formula; symmetry; system; theory; remark; result; lab value
HfMoZn4; F-43m; -; DFT (r2SCAN); -; atomic volume 15 Å³ per atom; -
AgZnGaTe3; I-42d; temperature: 300; Boltzmann equation in r2SCAN+rVV10; -; "Tr(κ_L)/3 at room temperature from DFT (r2SCAN) and the Boltzmann transport equation 2.49 W m⁻¹ K⁻¹; minimum over directions of the lattice thermal conductivity (LTC) at room temperature using r²SCAN with a dispersion correction 2.06 W m⁻¹ K⁻¹; κ_L,max/κ_L,min (r2SCAN+vdW, 300 K) 1.31; average frequency-normalised phonon broadening at room temperature from r2SCAN including dispersion interactions 2.2 %"; -
Hf7TiO16; P1; (01-1) surface; DFT (r2SCAN); may be polar; E_surf 1.5 J/m^2; -
Sc6GeS5; C2/m; -; phonons alone in r2SCAN, at 300 K; -; "r2SCAN electron mean free path at room temperature, including any spin-orbit correction 5.3 nm; ρ_ph(300 K) from r2SCAN with any SOC correction 24.76 uOhm cm"; -
SrPd3Bi2; C2/m; -; r2SCAN+rVV10; -; atomic volume 22 Å³ per atom; -
Sc5GeTe5; C2/m; -; r2SCAN+rVV10; -; "width of the transparency window above the lowest plasmon 0.04 eV; width of the spectral range with hyperbolic behavior 0.00 eV; CIE 1976 a,b chroma 1; lightness in CIE L*a*b* colour space 69; color coordinate a* -1; CIE 1976 colour parameter b* -1"; -
SrHfP2; R-3m; -; hybrid DFT (HSE06); -; "density ρ 6.01 g/cm3; energy relative to competing phases -44 meV/atom"; -
Sc4SiTe3; R-3m; (01-15) surface; DFT (r2SCAN); -; E_surf 0.7 J/m^2; -
ScTi4N5; Immm; -; r2SCAN, harmonic; -; "r2SCAN wavenumber of the lowest Γ-point optical phonon (negative when imaginary) 164 1/cm; r2SCAN frequency of the highest-lying Γ phonon before the LO-TO correction 619 1/cm; r2SCAN minimum phonon frequency ω_min over cell-doubling modes (< 0 if imaginary) 94 1/cm; wavenumber of the largest imaginary mode at the r²SCAN level (written as negative, 0 if absent) 0 1/cm; upper limit of the r2SCAN phonon spectrum 668 1/cm; mode-averaged phonon frequency ω_avg from the r2SCAN meta-GGA 394 1/cm"; -
Cu2MgSiSe2S2; C2; -; DFT (r2SCAN); -; atomic volume 20 Å³ per atom; -
Lu2CI2; R-3m; -; the Bethe-Salpeter equation for an X-ray absorption spectrum (on r2SCAN's bands); -; C K-edge XANES first-peak cross section (BSE) 0.80 Mb; -
MgCr2O4; Fd-3m; -; hybrid DFT (HSE06); -; "maximum phonon frequency ω_max at Γ (HSE06, no NAC) 693 1/cm; HSE06 integrated intensity of the strongest infrared band 2799 km/mol per formula unit; ΣI_IR/V (all modes, HSE06) 64.24 km/mol per Å³; HSE06 IR intensity ratio I_max/ΣI 60 %; HSE06 frequency of the most intense IR mode 474 1/cm"; highest zone-centre phonon 684 cm⁻¹ (single crystal, Raman)